Computed values

ZnCr2SnO6 (R3) / r2SCAN / largest spin moment on one atom: 2.596 μB
LiNbO3-type ZnGeO3 (R3c, #161), Re-for-Ge substitution, 1-in-8 replacement / r²SCAN+D3(BJ)-ATM (remark: doubtful: differences from other cells or methods may come from unequal k-meshes, smearings or other settings) / largest spin moment on one atom: 1.685 μB
Mn2Ga3 intermetallic (P4/m, #83), (110)-oriented surface, 8.5 Å slab / r2SCAN / largest spin moment on one atom: 4.155 μB
Sn6GeSi5 (P3m1, #156), neutral vacancy on the Sn sublattice (site 3 of 6), supercell size: 36 atoms / r²SCAN+rVV10 / largest spin moment on one atom: 0.008 μB
cadmium ruthenium telluride (Cd11RuTe12) (C2, #5) / OFR2 / largest spin moment on one atom: 1.311 μB
manganese nickel fluoride (MnNiF6) (R-3, #148), (11-20)-oriented surface, 12.4 Å slab / HISS / largest spin moment on one atom: 2.776 μB
K16Au4TeCl11 (I4/mmm) / PBEsol / largest spin moment on one atom: 0.645 μB
magnesium thallium manganese fluoride (MgTl2MnF6) (Fm-3m, #225) / vdW-DF2 / largest spin moment on one atom: 4.612 μB
gadolinium chromium oxide (GdCrO3) (Pnma, #62) / HISS (remark: not the ground state) / largest spin moment on one atom: 6.928 μB
triclinic WCuO4 / BLYP (remark: not the ground state) / largest spin moment on one atom: 0.001 μB; vs observed: ordered moment = 0.67 μB (for Cu)
AlGa7P2Sb6 (Cm, #8), Ge-for-Ga substitution (site 4 of 7), 1-in-21 replacement / PBEsol / largest spin moment on one atom: 0.109 μB
CoHgC4N4Se4 (I-4, #82) / TASK / largest spin moment on one atom: 2.674 μB
FeGeOS (P212121, #19) / HISS / largest spin moment on one atom: 2.023 μB
UPO4Cl (Cmcm, #63) / r2SCAN / largest spin moment on one atom: 1.664 μB
RbVBr3 (P63/mmc) / PBEsol / largest spin moment on one atom: 2.590 μB; vs observed: ordered moment = 1.53 μB (for V, neutron diffraction)
CsCaMnCl6 (C2), (100) surface, 10.4 Å film / r²SCAN+rVV10 / largest spin moment on one atom: 3.767 μB
manganese zinc nitride (MnZn2N3) (Cmc21, #36), (110)-oriented surface, 9.4 Å slab / HISS (remark: not the ground state; doubtful: the result may have an error that comes from the set-up or the analysis) / largest spin moment on one atom: 2.296 μB
chromium selenide (Cr7Se8) (C2/m, #12) / HISS / largest spin moment on one atom: 3.612 μB
PrTeCl(100) surface (P4/nmm, #129), 6.6 Å slab / PBEsol+SOC / largest spin moment on one atom: 1.988 μB / largest orbital moment on one atom, in size: 1.615 μB
NiAs-type BaO (P63/mmc), P substituting for O, 1 in 24 / PBEsol (remark: doubtful: two programs disagree under PBEsol) / largest spin moment on one atom: 0.547 μB
Ti3Co2Cu, (110) film, about 8 Å thick, with Ir for the outermost Co / PBEsol (remark: doubtful) / largest spin moment on one atom: 0.250 μB
Cu3Au-type SnPd3, Mg-for-Sn substitution, 1-in-8 replacement / LDA / largest spin moment on one atom: 0.000 μB
strontium iron tantalum oxide (Sr2FeTaO6) (P21/c, #14) / r²SCAN+rVV10 (remark: not the ground state) / largest spin moment on one atom: 4.081 μB
Ca14Mg4SN11 (P1) / r2SCAN / largest spin moment on one atom: 0.050 μB